Task: estimate the PET-MAD-S 1.6 (machine-learned potential) result for hexagonal Hf$_{2}$GaN in P6$_{3}$/mmc.
Answer: volume 15.5 Å³/atom

Task: estimate the rVV10 result for monoclinic In$_{4}$Se$_{3}$S in P2/m.
Answer: volume 30.0 Å³/atom

Task: estimate the DFT (r2SCAN) result for tetragonal ScZr$_{4}$N$_{4}$ in I4/m.
Answer: volume 13.4 Å³/atom

Q: What does MS1 give for orthorhombic CaMgSe$_{2}$ in Amm2?
A: The volume is 28.7 Å³/atom.

Q: What does DFT-PBEsol give for monoclinic Ca$_{3}$PdZn$_{8}$ in C2/m (remark: doubtful: it relaxed to a cell whose proportions differ from the given one's by over 8%)?
A: The volume is 17.7 Å³/atom.

In experiments on YAsO4 (I41/amd), the volume is 12.40 Å³/atom (diffraction).
Task: estimate the hybrid DFT (HSE06) result for scheelite-type yttrium arsenate.
Answer: volume 11.6 Å³/atom

Task: estimate the DFT-PBEsol result for monoclinic Au$_{4}$Ag$_{2}$CdSn$_{2}$ in Cm.
Answer: volume 19.1 Å³/atom

Q: What does MACE-MPA-0 (machine-learned potential) give for Ta2NbW13 in Amm2?
A: The volume is 16.4 Å³/atom.

Q: What does DFT-PBEsol give for monoclinic GaAl$_{2}$AsSb$_{2}$ in Cm?
A: The volume is 26.8 Å³/atom.

Q: What does PBEsol+U give for trigonal SrRu$_{2}$O$_{6}$ in P$\bar{3}$1m?
A: The volume is 13.5 Å³/atom.

Task: estimate the hybrid DFT (HSE06) result for triclinic AuInTe$_{4}$ in P$\bar{1}$ (remark: doubtful).
Answer: volume 30.9 Å³/atom

Q: What does PET-MAD-S 1.6 (machine-learned potential) give for monoclinic Ca$_{2}$Ir$_{2}$Al$_{3}$ in C2/m?
A: The volume is 19.9 Å³/atom.

Task: estimate the DFT-PBEsol result for triclinic Zr$_{4}$Os in P$\bar{1}$.
Answer: volume 20.0 Å³/atom

Task: estimate the hybrid DFT (HSE06) result for ordered Ba0.5Ca0.5O in P4/mmm.
Answer: volume 18.0 Å³/atom

Task: estimate the SevenNet-0 (machine-learned potential) result for orthorhombic Ta$_{2}$AlC in Cmcm.
Answer: volume 14.5 Å³/atom

Q: What does r²SCAN+D3(BJ) give for monoclinic Ti$_{2}$SeS$_{5}$ in Pm?
A: The volume is 19.0 Å³/atom.